* C12H8AgN5O3 (space group C2, No. 5), at a pressure of 2 GPa: r²SCAN+D3(BJ)-ATM atomic volume 9.7 Å3/atom [observed: C12H8AgN5O3 (C2) at ambient pressure: volume 11.46 Å³/atom (293 K, diffraction)]
* Ga3Ag4MgCa2 (space group P-4m2, No. 115): PBEsol atomic volume 20.6 Å3/atom
* Zn4CdMgS6 (space group P3m1, No. 156): HSE06 atomic volume 21.2 Å3/atom
* YAgCuSn (space group F-43m), on the lattice of YAgCuPb: PBEsol near-Fermi-level density of states (DOS, window half-width ≈ 0.2 eV) 0.343 states/eV per atom
* AlCr2ScO6 (space group R3, No. 146), +1.6% uniaxial strain parallel to [0001]: PBEsol+U magnetic moment 0.60 μB per atom
* BiMnLiO (space group Pmma, No. 51): PBEsol spectral reflectance at 589 nm 48.34 %, n(589 nm) 2.986, optical constant k at λ = 589 nm 2.689, n(193 nm) 1.466, optical constant k at λ = 193 nm 1.511
* AlLaF6 (space group Fm-3m, No. 225), +2% uniaxial strain parallel to [110]: HSE06 calculated density 3.265 g/cc, mean distance to the closest neighbouring atom 1.876 angstrom, smallest first-neighbour distance of fluorine 1.809 angstrom, distance from F to its farthest first-shell neighbor 1.813 angstrom, avg. transverse strain ε_T -0.814 %
* Mn4Se3S (space group P-43m, No. 215): PBEsol (remark: not the ground state) lowest ω_opt(Γ) (< 0 if imaginary) 65.30 cm-1
* Ti2Zr2Si3GeTe4 (space group C2, No. 5): HSE06 (remark: doubtful: it includes the strain energy of another functional's geometry) formation energy -0.78 eV per atom
* WIn3Sc3O12 (space group R3, No. 146): PBEsol (remark: doubtful) effective mass of electrons 2.70 m0
* TiLi2Na2S2O2 (space group C2/m, No. 12): PBEsol (remark: doubtful: the gap is so narrow that the bands may be crossed or inverted) calculated band gap 0.07 eV
* Zn3FeLu4 (space group P4/mmm, No. 123): PET-OMat-S (machine-learned potential) elastic tensor component C44 36.44 GPa, ν_VRH 0.265, longitudinal wave velocity of the polycrystalline aggregate 3.342 km/s, polycrystalline transverse sound velocity 1.889 km/s, Debye characteristic temperature from elastic data 229.3 K